{"formula": "AlPN2", "sg": "C2/m", "xc": "GGA-PBEsol", "remark": "doubtful: it includes the strain energy of another functional's geometry", "E_f [eV atom⁻¹]": -0.61}
{"formula": "Ge3C", "sg": "C2/m", "case": "-1% biaxial strain in the (010) plane", "xc": "GGA-PBE", "calculated band gap [eV]": 0.00}
{"formula": "KO3Br", "sg": "R3m", "xc": "GGA-PBE", "min. optical phonon freq. at Γ (imag. as negative) [cm^-1]": 66.84, "mean electronic dielectric constant ε_∞": 2.721, "zero-frequency electronic refractive index (directional average)": 1.650, "Δn (n_e − n_o)": -0.141, "experiment": "refractive index 1.678 (powder, at 589 nm, in the basal plane, grain immersion)"}
{"formula": "antifluorite diberyllium carbide", "case": "+3% [110] uniaxial strain", "xc": "CHGNet 0.3.0 (machine-learned potential)", "volume per atom [Å³/atom]": 6.8, "experiment": "unstrained Be2C (Fm-3m): volume 6.77 Å³/atom (diffraction)"}